{"compound": "C14H10N2", "space_group": "P21/c", "system": "at 1 GPa", "method": "rVV10", "calculated bandgap energy [eV]": 2.43}
{"compound": "Sb2Te3", "system": "two-dimensional crystal", "method": "WC", "electron affinity (EA) [eV]": 4.24}
{"compound": "TiMoInC", "space_group": "P63mc", "method": "r2SCAN+rVV10", "E_form [eV per atom]": -0.52}
{"compound": "CsMnC3N3", "space_group": "Fm-3m", "system": "uniaxial strain ∥ [111]: -2.25%", "method": "r2SCAN", "magnetic moment per atom [Bohr magnetons per atom]": 0.12}
{"compound": "double perovskite Sr2AlNbO6", "system": "-1.5% (001) biaxial strain", "method": "HSE06", "calculated lowest direct band-gap energy E_dir [eV]": 4.559, "elastic strain energy [meV per atom]": 5.991, "half-trace of the in-plane stress tensor (compression negative) [GPa]": -5.620}
{"compound": "Pt2Mo-type VNi2", "space_group": "Immm", "measured": "volume 11.57 Å³/atom (diffraction)", "method": "PBEsol", "atomic volume [Å³ per atom]": 11.0}
{"compound": "K2MnCl4Br2", "space_group": "I4/mmm", "system": "+2.4% uniaxial deformation along [001], cell otherwise fixed", "method": "r2SCAN", "me* [mₑ]": 0.70}
{"compound": "La-Cu-Ga compound LaCu2Ga2", "space_group": "P4/nmm", "method": "AM05+U+SOC", "near-Fermi-level density of states (DOS, window half-width ≈ 0.2 eV) [states/eV per atom]": 0.672}
{"compound": "1T-Sc2CCl2", "method": "LDA", "bulk modulus B [GPa]": 51}
{"compound": "V-Co compound VCo7", "space_group": "P-6m2", "method": "SevenNet-l3i5 (machine-learned potential)", "atomic volume [Å³ per atom]": 10.8}
{"compound": "Sc-Co-Pd compound Sc5Co4Pd", "space_group": "P4/mmm", "system": "-2% (001) biaxial strain", "method": "r2SCAN", "atomic volume [Å³ per atom]": 15.2}
{"compound": "Mg3Hg2S5", "space_group": "I-4m2", "method": "PBEsol", "remark": "without LO-TO splitting", "highest optical phonon frequency at Γ [1/cm]": 377}